DFT results

With PBE+D3(BJ), we obtain for LaLiBr4 (R-3m) a calculated density of 4.702 g cm⁻³, an average distance from each atom to its closest neighbor of 2.961 angstrom, a cell length a of 4.987 angstrom, a unit cell dimension c of 22.90 angstrom and a ⟨d_NN⟩ (La site, 6-fold coordination) of 3.039 angstrom. With PBE+D3(BJ), we obtain for ReMo2NbS8 (P3m1) a calculated density of 5.769 g cm⁻³, an average distance from each atom to its closest neighbor of 2.412 angstrom, a cell length a of 3.197 angstrom, a unit cell dimension c of 23.66 angstrom and a ⟨d_NN⟩ (Nb site, 6-fold coordination) of 2.442 angstrom. With rev-vdW-DF2, we obtain for MoPdTe4 (P-3m1) a calculated density of 7.787 g cm⁻³, an average distance from each atom to its closest neighbor of 2.726 angstrom, a cell length a of 3.831 angstrom, a unit cell dimension c of 11.96 angstrom and a ⟨d_NN⟩ (Pd site, 6-fold coordination) of 2.675 angstrom. With DFT-PBEsol, we obtain for PbSi2CGe2 (P3m1) a calculated density of 6.407 g cm⁻³, an average distance from each atom to its closest neighbor of 2.275 angstrom, a cell length a of 3.207 angstrom, a unit cell dimension c of 12.24 angstrom and a ⟨d_NN⟩ (Pb site, 10-fold coordination) of 3.206 angstrom. With DFT-PBEsol, we obtain for ThFe2 (Fd-3m) (spins alternating (001) planes) a calculated density of 12.32 g cm⁻³ and an average distance from each atom to its closest neighbor of 2.650 angstrom. Calculations on B4 MgO with DFT-r2SCAN yield a calculated density of 2.851 g cm⁻³, an average distance from each atom to its closest neighbor of 1.968 angstrom, a cell length a of 3.284 angstrom, a unit cell dimension c of 5.026 angstrom and a minimum Mg–neighbor distance d_min of 1.968 angstrom. In experiments on MgO (periclase, Fm-3m), the density is 3.5 g/cm³. With DFT-PBE, we obtain for AlZr4C3 (P63/mmc) a calculated density of 5.795 g cm⁻³, an average distance from each atom to its closest neighbor of 2.387 angstrom, a cell length a of 3.344 angstrom, a unit cell dimension c of 25.32 angstrom and a Zr-site bond distance averaged over the first neighbor shell of 2.339 angstrom. With DFT-r2SCAN, we obtain for zinc-blende BP (F-43m) a calculated density of 2.968 g cm⁻³, an average distance from each atom to its closest neighbor of 1.965 angstrom, a cell length a of 4.539 angstrom and a ⟨d_NN⟩ (P site, 4-fold coordination) of 1.965 angstrom. In experiments on it, the density is 2.97 g/cm³ (cubic, theoretical density) and a = 4.538 Å (zincblende, 298 K). With DFT-PBE, we obtain for HgAg2 (P-6m2) a calculated density of 11.64 g cm⁻³, an average distance from each atom to its closest neighbor of 2.839 angstrom, a cell length a of 4.835 angstrom, a unit cell dimension c of 2.933 angstrom and a minimum Hg–neighbor distance d_min of 2.792 angstrom. Calculations on Sc3Al2InN6 (P-1) (P-1 order with 36% unlike pairs) with DFT-r2SCAN yield a calculated density of 5.002 g cm⁻³, an average distance from each atom to its closest neighbor of 2.096 angstrom, a cell length a of 5.390 angstrom, a unit-cell parameter b of 6.910 angstrom and a unit cell dimension c of 7.618 angstrom. Calculations on PbCl2-type CaF2 with DFT-PBEsol yield a calculated density of 3.545 g cm⁻³, an average distance from each atom to its closest neighbor of 2.299 angstrom, a cell length a of 5.904 angstrom, a unit-cell parameter b of 3.564 angstrom, a unit cell dimension c of 6.952 angstrom and a minimum Ca–neighbor distance d_min of 2.285 angstrom. Experiment gives it a = 6.018, b = 3.614, c = 7.023 Å (single crystal, single-crystal X-ray diffraction, on the paper's own axes). Experiment gives CaF2 (CaF2 type, Fm-3m) a density of 3.18 g/cm³. With r2SCAN+rVV10, we obtain for SnPbS2 (P3m1) a calculated density of 5.170 g cm⁻³, an average distance from each atom to its closest neighbor of 2.742 angstrom, a cell length a of 4.915 angstrom, a unit cell dimension c of 5.988 angstrom and a ⟨d_NN⟩ (Sn site, 4-fold coordination) of 2.789 angstrom. As measured, SnPbS2 (teallite, Pnma) has a density of 6.501 g/cm³. Calculations on CuAu-type PtNi (spins alternating (100) planes) with DFT-PBEsol yield a calculated density of 16.55 g cm⁻³ and an average distance from each atom to its closest neighbor of 2.594 angstrom. Calculations on TaBiBa2O6 (I4/m) with DFT-PBE yield a calculated density of 7.778 g cm⁻³, an average distance from each atom to its closest neighbor of 2.208 angstrom, a cell length a of 6.092 angstrom, a unit cell dimension c of 8.749 angstrom and a ⟨d_NN⟩ (Ba site, 8-fold coordination) of 2.932 angstrom. With DFT-PBEsol, we obtain for In2Zr3Ca3N2 (P-4m2) a calculated density of 5.496 g cm⁻³, an average distance from each atom to its closest neighbor of 2.470 angstrom, a cell length a of 4.614 angstrom, a unit cell dimension c of 9.245 angstrom and a ⟨d_NN⟩ (Ca site, 2-fold coordination) of 2.347 angstrom. Calculations on TaPO (C2/m) with DFT-PBEsol yield a calculated density of 6.637 g cm⁻³, an average distance from each atom to its closest neighbor of 2.071 angstrom, a cell length a of 17.35 angstrom, a unit-cell parameter b of 3.829 angstrom, a unit cell dimension c of 7.410 angstrom and a conventional unit cell angle β of 112.1 °.